Calculated properties

| Compound | Space group | Case | Functional | Remark | Result | measured |
|---|---|---|---|---|---|---|
| Ga₂AlP₃ | I-4m2, No. 119 | (001) plane strained biaxially by -2.4%, remaining dimensions unchanged | HSE06@PBE | - | calculated VBM–CBM gap 2.14 eV | - |
| HfZr₂CrF₁₂ | R-3m, No. 166 | keeping the HfZr₂MoF₁₂ lattice | DFT-PBE | - | N(E) within ~0.4 eV of EF 0.567 states/eV per atom; spin polarisation of the electronic states near the Fermi level 31.49 %; largest local magnetic moment (spin contribution) 3.955 μ_B | - |
| WSTe | R3m, No. 160 | at p = 2 GPa | PBE+D3(BJ) | without LO-TO splitting | highest Γ-point phonon frequency 398 1/cm | - |
| B2 AlPd | Pm-3m, No. 221 | uniaxial [110] strain of -0.8% | DFT-PBEsol | - | theoretical density 7.878 g/cm^3; average nearest-neighbor distance ⟨dNN⟩ 2.628 Å; shortest Pd–neighbor distance in the first coordination shell 2.628 Å; longest center-to-vertex distance in the Pd coordination polyhedron 2.639 Å; average strain perpendicular to the loading direction 0.317 % | unstrained AlPd (cubic, Pm-3m): density 7.812 g/cm³ (phase stable above 1128 K, X-ray) |
| CoNi₃ | R-3m, No. 166 | -1.5% (0001) biaxial strain | DFT (LDA) | - | N(E) within ~0.2 eV of EF 1.184 states/eV per atom; ⟨vF⟩ 2.987 10⁵ m/s; spin polarisation of the electronic states near the Fermi level -68.93 %; largest local magnetic moment (spin contribution) 1.531 μ_B; energy relative to the unstrained structure 8.509 meV per atom; mean biaxial stress (tension positive) -9.309 GPa | unstrained CoNi3 (Fm-3m): ordered moment 1.9 μB (for Co, neutron diffraction) |
| monoclinic NiP₂ | - | +1.6% (100) biaxial strain | DFT-PBEsol | doubtful: the gap is so narrow that the bands may be inverted | average electron effective mass 0.13 m0 | - |
| cubic CsPbBr₃ | Pm-3m, No. 221 | uniaxial [110] strain of -2.4% | DFT-PBEsol | - | mean atomic volume 40.3 A^3/atom | unstrained CsPbBr3 (Pm-3m): volume 40.45 Å³/atom (diffraction) |
| Ti₂NbRu₄Al | R-3m, No. 166 | - | PET-OMat-S (machine-learned potential) | - | shear modulus (VRH average) 109.5 GPa; Hill-averaged Young's modulus 280.1 GPa; stiffness matrix element C11 353.0 GPa; stiffness matrix element C12 135.4 GPa; stiffness matrix element C13 145.8 GPa; stiffness matrix element C33 339.2 GPa | - |
| ordered Mg₀.₂₅Cd₀.₇₅S₀.₅Te₀.₅ | P3m1, No. 156 | - | PET-OMAD-S (machine-learned potential) | - | shear modulus (VRH average) 14.65 GPa; Hill-averaged Young's modulus 39.87 GPa; stiffness matrix element C11 66.93 GPa; stiffness matrix element C12 39.70 GPa; stiffness matrix element C13 34.95 GPa; stiffness matrix element C33 77.01 GPa | - |
| MoAg | Cmmm, No. 65 | - | DFT-PBE | - | N(E) within ~0.2 eV of EF 0.698 states/eV per atom; ⟨vF⟩ 5.608 10⁵ m/s | - |
| Co₂NiSi₆ | Immm, No. 71 | at p = 8 GPa | DFT-PBE | - | mean atomic volume 12.4 A^3/atom | - |
| LiVNBr | P-6m2, No. 187 | at p = 4 GPa | vdW-DF-cx | - | magnetization M 0.08 μB/atom | - |
| WRuIrCo | Pmmm | -0.75% uniaxial strain along [100] | MACE-MPA-0 (machine-learned potential) | - | energy relative to the unstrained structure 0.691 meV per atom; axial stress under uniaxial loading (tensile positive) -2.160 GPa | - |
| KMnSe₂O₈ | P-1, No. 2 | - | DFT-r2SCAN | - | largest local magnetic moment (spin contribution) 3.770 μ_B | - |
| C₃Si | P3m1, No. 156 | - | PET-MAD-S 1.6 (machine-learned potential) | - | mean atomic volume 8.0 A^3/atom | - |
| C | - | ultrathin sheet, biaxial strain ε∥ = +1.6% | GFN1-xTB (tight binding) | - | energy relative to the unstrained structure 19.22 meV per atom; mean in-plane 2D stress (positive = tensile) 7.082 N/m | - |